DFT results

At the DFT (PBE) level, a neutral Si interstitial in Ti2CoNiSi8 (Cmmm) (24-atom cell) shows an electronic density of states near the Fermi level (within about 0.4 eV) of 0.329 states/eV per atom.
According to GFN1-xTB (tight binding), In5B2AlP8 (Pm, No. 6) has a highest phonon frequency at q = 0 for the cell used in the calculation of 598.3 1/cm.
According to DFT (PBEsol), a (110)-oriented slab of Mn-Pd-Ni compound Mn2PdNi (thickness: approx. 8 Å, indexing: ordered cell, substitution: V for outermost Mn) has a work function φ of 4.56 eV.
At the SCAN level, a free-standing 2D crystal of 24H-CdI2 (number of layers: 4) shows a calculated bandgap of 2.72 eV. In the lab, bulk CdI2 (phase not stated) shows a band gap of 3.48 eV.
According to MACE-MPA-0 (machine-learned potential), PdPtSiGe (Pmc21) has a V/N of 15.8 Å^3/atom.
According to PET-OMAD-S (machine-learned potential), Zn2Mg6Te7Se (Imm2, No. 44) has a V/N of 25.0 Å^3/atom.
According to DFT (PBE), the W-Mo compound WMo (Cmmm, No. 65) (remark: doubtful: it includes the strain energy of another functional's geometry) has a ΔHf of 0.01 eV/atom.
According to optB88-vdW, a neutral Mo vacancy (site 2 of 2) in MoSnS2Se2 (P3m1, No. 156) (periodic cell with 36 atoms) has an electronic density of states near the Fermi level (within about 0.4 eV) of 0.365 states/eV per atom.
According to DFT (PBEsol), the (010) facet of CsCNO (Pnma, No. 62) (9.6 Å slab) has a surface energy per unit area of 0.06 J m-2.
According to PBE0, vanadium substituting for W (next to 3 S and 3 Se) in WSeS (P-6m2, No. 187) (doped with 25% vanadium) has a calculated largest energy gap near the Fermi level of 0.869 eV, a calculated energy separation between the highest filled and lowest empty states of 0.869 eV, a M_tot per cell of 1 Bohr magnetons and a largest local spin magnetic moment μ_spin of 1.145 Bohr magnetons. In experiments on WSeS (P3m1), the optical gap is 1.89 eV (film, 1 layer, 4 K, reflectance contrast and photoluminescence).
At the HSE06 hybrid DFT level, Al2NP (P3m1, No. 156) shows a calculated bandgap of 0.23 eV.
According to r2SCAN meta-GGA, Cd2Al3GaSe8 (C2) has a ΔHf of -0.92 eV/atom.
According to HSE06@PBE, a free-standing 2D crystal of molybdenum sulfide (MoS2) has an EA of 3.70 eV.
According to HSE06 hybrid DFT, the (110) facet of zincblende SiGe (F-43m, No. 216) (H-passivated thin film, t = 9.9 Å) has a calculated bandgap of 1.76 eV. Experimentally, Si0.5Ge0.5 (alloy, amorphous) has an optical gap of 1.43 eV (film, hydrogenated a-Si,Ge:H, about 50 at.% Ge, magnetron sputtered, Tauc plot).
At the r²SCAN+rVV10 level, a free-standing 2D crystal of tungsten molybdenum oxide (WMo3O12) (Amm2, No. 38) (number of layers: 2) (remark: doubtful) shows an EA of 8.02 eV.
According to DFT (PBEsol), the (0001) facet of gallium aluminum oxide (GaAlO3) (R-3, No. 148) (4.5 Å slab) has an IP of 5.89 eV.
At the rev-vdW-DF2 level, a neutral Si vacancy (site 1 of 4) in titanium niobium silicide (TiNbSi4) (Amm2, No. 38) (periodic cell with 30 atoms) shows an electronic density of states near the Fermi level (within about 0.4 eV) of 0.317 states/eV per atom.
According to HSE06 hybrid DFT, the (11-20) facet of AlInPAs (R3m, No. 160) (4.0 Å slab) has an IP of 5.99 eV.
According to r2SCAN meta-GGA, the (11-20) facet of molybdenum titanium carbide (MoTiC2) (P-6m2, No. 187) (3.6 Å slab) has an electronic density of states near the Fermi level (within about 0.2 eV) of 0.615 states/eV per atom.
At the revPBE level, β-brass (CuZn) (Pm-3m) shows an electronic density of states near the Fermi level (within about 0.4 eV) of 0.245 states/eV per atom.
At the DFT (PBE) level, the Rh-Pb compound RhPb2 (I4/mcm, No. 140) shows an electronic density of states near the Fermi level (within about 0.2 eV) of 0.542 states/eV per atom.
At the DFT (PBE) level, the (11-20) facet of Pt-Cu-Al compound PtCuAl3 (P3m1, No. 156) (6.3 Å slab) shows an electronic density of states near the Fermi level (within about 0.2 eV) of 0.331 states/eV per atom.
According to SCAN, the Nb-W-Mo compound Nb2WMo2 (Fmm2, No. 42) has an electronic density of states near the Fermi level (within about 0.4 eV) of 0.597 states/eV per atom.
At the rigid-ion Morse (force field) level, Sr2ZrTiO6 (Fm-3m) shows a V/N of 13.1 Å^3/atom.
At the r²SCAN+rVV10 level, a neutral O vacancy (next to 2 Hf and 1 Zr) in hafnium zirconium tin oxide (Hf2ZrSnO8) (Pmmm, No. 47) (periodic cell with 24 atoms) shows a M_tot per cell of 0.074 Bohr magnetons and a largest local spin magnetic moment μ_spin of 0.009 Bohr magnetons.
According to DFT (PBE), Cu substituting for Cd in chalcopyrite CdSiAs2 (sublattice concentration 1/8) has a substitution energy E_sub of 0.84 eV.
According to HSE06 hybrid DFT, the (100) facet of rutile GeO2 (P42/mnm, No. 136) (8.9 Å slab) has a calculated bandgap of 3.95 eV. In experiments on bulk GeO2 (rutile, P42/mnm), the band gap is 4.6 eV (single crystal, spectroscopic ellipsometry).
According to PET-OMAD-S (machine-learned potential), the Rh-Pt compound RhPt (P4/mmm, No. 123) has a ΔHf of -0.03 eV/atom.
At the DFT (PBEsol) level, the (100) surface of CuV2O6 (P-1) (3.5 Å film) shows an average nearest-neighbor distance of 1.712 angstrom, a film thickness measured between the outermost atomic centers of 2.316 angstrom and a shortest interatomic distance of 1.660 angstrom.
According to DFT (PBEsol), a neutral N vacancy in indium nitride (InN) (F-43m, No. 216) (periodic cell with 32 atoms) has an average outward relaxation of the first-neighbor shell around the defect of -0.046 angstrom and a maximum host-atom displacement of 0.046 angstrom.
At the r2SCAN meta-GGA level, a neutral Nb-on-C antisite (site 4 of 4) in vanadium tantalum niobium carbide (VTa2NbC4) (Pmm2, No. 25) (periodic cell with 32 atoms) shows an average outward relaxation of the first-neighbor shell around the defect of 0.221 angstrom and a maximum host-atom displacement of 0.682 angstrom.
According to PBE+D3(BJ), Sb4Se3Te3 (Pm) has a ΔHf of -0.16 eV/atom.